First-principles data

formula; symmetry; system; theory; remark; result; experiment
Cu3Au-type TiPt3; -; -; PET-OMat-S (machine-learned potential); -; bulk modulus K 228 GPa; -
tellurium-I; -; [1-100] axis strained uniaxially by +3%; SevenNet-l3i5+D3(BJ) (machine-learned potential); without LO-TO splitting; top zone-centre optical mode 103 cm-1; unstrained Te (P3221): highest zone-centre phonon = 142 cm⁻¹ (Raman)
SrIn2; P63/mmc, No. 194; [1-100] axis strained uniaxially by -2%; DFT (PBE); -; average volume per atom 30.3 Å^3/atom; -
Li2AuAs; Fm-3m; -; DFT-LDA; -; "crystallographic density Dx 8.499 g cm⁻³; mean nearest-neighbour distance 2.627 Å; unit-cell edge length a 6.067 Å; ⟨d⟩ from the Au site to its 8 NNs 2.627 Å"; -
GePb2; I-4m2; -; DFT-LDA; -; "density of states N(E) averaged over approximately EF ± 0.2 eV 0.178 states/eV per atom; VRH shear modulus G 19.80 GPa; aggregate Young's modulus Y (VRH) 51.36 GPa; elastic constant C11 71.56 GPa; elastic constant C12 22.22 GPa; elastic constant C13 33.13 GPa"; -
TaNiSi; F-43m, No. 216; -; AM05; -; "density of states N(E) averaged over approximately EF ± 0.2 eV 0.720 states/eV per atom; mean magnitude of the group velocity on the Fermi surface 3.881 10⁵ m/s; VRH shear modulus G 81.66 GPa; aggregate Young's modulus Y (VRH) 216.6 GPa; elastic constant C11 314.7 GPa; elastic constant C12 153.6 GPa"; -
spinel magnesium gallium oxide; Fd-3m, No. 227; (001) in-plane biaxial strain of -2%; mBJ; -; theoretical minimum vertical band gap 5.516 eV; -
GeSi3O8; P-4, No. 81; -; DFT (PBEsol); doubtful; harmonic average of the effective mass of holes over crystal directions 5.601 m0; -
FeCoP2O8; P21/m, No. 11; -; PBE+U; -; average volume per atom 11.8 Å^3/atom; -
Bi2Te2Se; -; atomically thin sheet, strained +0.8% along both in-plane axes; PET-MAD-S 1.6 (machine-learned potential); without LO-TO splitting; top zone-centre optical mode 165 cm-1; -
Pd3Al; Pm-3m, No. 221; -; DFT (PBEsol); -; average volume per atom 14.3 Å^3/atom; -
thenardite (disodium sulfate); -; -; DFT-LDA; -; theoretical minimum vertical band gap 5.255 eV; -
NaNCO; R3m, No. 160; [0001] axis strained uniaxially by +0.8%; PBE0; -; theoretical Eg 6.60 eV; -
In5Ga3N8; P-4, No. 81; (001) in-plane biaxial strain of +1%; DFT (PBE); -; "E_strain 1.371 meV per atom; average in-plane stress (σxx + σyy)/2 (tensile > 0) 1.560 GPa"; -
LiSc; P4/nmm, No. 129; P4/nmm atomic arrangement with 17% mixed pairs; PET-OMat-S (machine-learned potential); -; average volume per atom 22.4 Å^3/atom; -
NiPd; P4mm, No. 99; -; DFT (PBEsol); -; "density of states N(E) averaged over approximately EF ± 0.4 eV 1.469 states/eV per atom; spin polarization near the Fermi level -54.65 %; largest local spin magnetic moment μ_spin 0.787 μB; energy relative to the P4/mmm ordering with 22% unlike pairs -3.118 meV per atom"; -
KB2C6; Amm2, No. 38; [010] axis strained uniaxially by +1.5%; DFT (PBE); doubtful; E_strain 2.907 meV per atom; -
Mn2As; P4/nmm; -; DFT (PBEsol); -; net spin moment 1.62 Bohr magnetons per atom; -
Al2PAs; P3m1, No. 156; [0001] axis strained uniaxially by -2%; PET-MAD-S 1.6 (machine-learned potential); -; "E_strain 4.025 meV per atom; uniaxial stress (tension positive) -3.015 GPa"; -
A15 trichromium silicide; -; +2% biaxial (110) strain at constant perpendicular cell length; r2SCAN meta-GGA; -; "mean nearest-neighbour distance 2.326 Å; shortest Cr–neighbor distance in the first coordination shell 2.259 Å; longest Cr bond length in the first coordination shell 2.792 Å"; -
strontium monoselenide; Fm-3m, No. 225; +2.4% [001]/[110] shear strain; HSE06@PBE; -; theoretical minimum vertical band gap 3.599 eV; unstrained SrSe (NaCl type, Fm-3m): smallest direct gap = 4.47 eV (single crystal, 2 K, direct gap at X point)
MgY2O4; I4/mmm; at 2 GPa; DFT (PBEsol); -; average volume per atom 11.6 Å^3/atom; -
FeNiB2; Amm2, No. 38; -; DFT (PBEsol); -; "unit-cell edge length a 2.992 Å; cell length b 2.852 Å; cell length c 7.262 Å; crystallographic density Dx 7.298 g cm⁻³; mean nearest-neighbour distance 1.950 Å; shortest Ni–neighbor distance in the first coordination shell 2.066 Å"; -
tin(IV) oxide; P3121, No. 152; -; DFT-LDA; -; average volume per atom 14.3 Å^3/atom; SnO2 (P42/mnm): volume = 11.92 Å³/atom (diffraction)